When tetragonal CsY2CAs (P4mm) ((001)-plane biaxial strain: +1%, cell clamped out of plane) is calculated with HSE06@PBE, the calculated band gap Eg is 1.15 eV.

When rhombohedral CoF3 (R-3c) ([11-20], [0001] shear strain component = +5.4%) is calculated with PBE (remark: doubtful), the magnetic moment per atom is 0.54 μB/atom.

When Mn3Ga (Pm) (+1.5% biaxial strain in the (001) plane, other dimensions held) is calculated with PBE, the density of states within about 0.2 eV of the Fermi energy is 0.832 states/eV per atom and the largest atomic spin magnetic moment is 2.465 Bohr magnetons. In the lab, unstrained Mn3Ga (I4/mmm) shows an ordered moment of 3 μB (powder, for Mn, neutron diffraction).

When SrCaTi2O6 (I-42m) (-2.4% biaxial strain in the (001) plane) is calculated with PBEsol, the hole effective mass (harmonic mean over directions) is 0.902 m₀, the E_strain is 13.60 meV atom⁻¹ and the average in-plane normal stress (+ tensile, − compressive) is -8.193 GPa.

We ran PBEsol on BaCaNI (Pmm2) (at 2 GPa) and found that its V/N is 30.6 Å³/atom.

When trigonal AuYTe2 (P3m1) is calculated with PET-OMat-S (machine-learned potential) (remark: doubtful: it relaxed to a cell whose proportions differ from the given one's by over 8%; without LO-TO splitting), the highest-frequency Γ mode without LO–TO splitting is 221 cm⁻¹.

When orthorhombic ordered PtGe0.5Si0.5 (Pmc2_1) (uniaxial [010] strain of +1.5%) is calculated with MACE-MPA-0 (machine-learned potential), the E_strain is 1.567 meV atom⁻¹ and the uniaxial stress (+ tensile, − compressive) is 2.110 GPa.

We ran PBEsol on monoclinic Ti7NiSi8 (Pm) (+1.2% biaxial strain parallel to (001)) and found that its density of states within about 0.4 eV of the Fermi energy is 0.607 states/eV per atom, its E_strain is 3.176 meV atom⁻¹ and its average in-plane normal stress (+ tensile, − compressive) is 2.723 GPa.

We ran PBE on monoclinic GaAlO3 (Cm) (+0.5% biaxial strain parallel to (001)) and found that its distance from O to its farthest first-shell neighbor is 2.119 Å and its relative change in the (001) interplanar spacing is -0.266 %.

When trigonal CdHgZn2S4 (P3m1) (ordered P3m1 structure with 10% unlike-atom pairs) is calculated with Stillinger-Weber (force field), the V/N is 22.2 Å³/atom.

When trigonal InAl2BP4 (P3m1) (uniaxial [0001] strain of +0.75%) is calculated with MS2, the calculated band gap Eg is 0.66 eV.

When cubic SnH2 (Fm-3m) is calculated with PET-MAD-S 1.6 (machine-learned potential), the Hill-averaged shear modulus GH is 11.34 GPa, the E_VRH is 31.72 GPa, the elastic stiffness constant C11 is 65.18 GPa, the elastic stiffness constant C12 is 45.77 GPa, the elastic stiffness constant C44 is 12.58 GPa and the isotropic Poisson ratio (VRH) is 0.399.

When NbRuCo (Imma) (+2% biaxial strain in the (100) plane) is calculated with r²SCAN, the density of states within about 0.2 eV of the Fermi energy is 1.368 states/eV per atom, the E_strain is 14.41 meV atom⁻¹ and the average in-plane normal stress (+ tensile, − compressive) is 7.822 GPa.

When LiInO2 (I41/amd) (-3% biaxial strain in the (001) plane) is calculated with PBEsol, the relative change in the (001) interplanar spacing is 6.428 %.

When orthorhombic Cu2SnO4 (Pbam) is calculated with PBEsol, the magnetic moment per atom is 0.27 μB/atom.

When orthorhombic Ga4Al2P5As (Pmm2) (uniaxial [010] strain of -1%) is calculated with PBEsol, the hole effective mass (harmonic mean over directions) is 0.234 m₀, the E_strain is 0.844 meV atom⁻¹ and the uniaxial stress (+ tensile, − compressive) is -1.318 GPa.